Within r2SCAN, ordered Hf0.5Zr0.5SnS4 [C2/m] (-2.4% (001) biaxial strain) is found to have a cell length a of 12.50 Å, a lattice parameter b of 7.167 Å, a c lattice constant of 7.332 Å, a ρ_calc of 4.633 g/cc, a mean NN distance of 2.536 Å and a distance from tin to the closest atom in its first coordination shell of 2.532 Å.
Ba4 Cu1 F12 Zn1 [C2/m] was studied in r2SCAN, where its average Zn-site bond length (6 nearest neighbors) equals 2.037 Å.
Lu1 N4 O2 Sc1 Ta2 [Fmm2] was studied in PBEsol, where its heat of formation equals -1.86 eV atom⁻¹.
O6 Sn1 Sr1 Zr2 [R3] (under 16 GPa) was studied in HSE06+BSE, where its exciton binding energy (lowest direct state) equals 0.425 eV, its first bright exciton energy EX equals 3.350 eV and its index of refraction at 589 nm (excitons included) equals 2.432.
Within HSE06, Ba1 Ni1 O2 [Cmcm] is found to have a calculated energy gap of 2.92 eV.
Ag3GaTe4 [I-42m] was studied in PET-OMat-S (machine-learned potential), where its lowest optical-branch frequency at the BZ center (negative for an imaginary mode) equals 32.35 cm^-1.
Within LDA, Hf3SSeTe4 [P3m1] (at 8 GPa) is found to have a DOS within ~0.2 eV of EF of 0.300 states/eV per atom.
NbPt3 [Pm-3m] was studied in SOGGA, where its average volume per atom equals 15.2 Å3/atom. In experiments on NbPt3 (P21/m), the volume is 15.35 Å³/atom (diffraction).
Within PBEsol, N8 Ti3 Y5 [R-3m] is found to have a DOS within ~0.4 eV of EF of 0.268 states/eV per atom.
Within r2SCANh, Pb3 S1 Se1 Te1 [C2/m] ((100)-plane biaxial strain: +2.4%, cell clamped out of plane) is found to have a calculated energy gap of 1.11 eV.
Within r2SCAN, ordered Sn0.5Si1.5GeC [Cm] (under 1.5 GPa) is found to have a cell length a of 11.25 Å, a lattice parameter b of 3.159 Å, a c lattice constant of 7.202 Å, a ρ_calc of 4.881 g/cc and a mean NN distance of 2.069 Å.
Within HSE12, PbBi2O6 [P-31m] is found to have a calculated energy gap of 1.49 eV. When PbBi2O6 (P-31m) is measured, the band gap is 1.92 eV (PbSb2O6 type).
Within LDA, Al3 Co1 Ge2 Sc3 [P-62m] is found to have a DOS within ~0.2 eV of EF of 0.341 states/eV per atom.
Ag2 Ir1 Mn3 [Pm] (-3% (001) biaxial strain) was studied in PBEsol, where its magnetization M equals 0.55 μ_B/atom.
Cu1 F2 Li1 Pb2 S2 [P-4m2] (-2.4% (001) biaxial strain) was studied in HSE06, where its relative change in the (001) interplanar spacing equals 2.532 %.
Within r2SCAN, V4 W1 [R-3m] (under 3 GPa) is found to have a DOS within ~0.2 eV of EF of 1.359 states/eV per atom.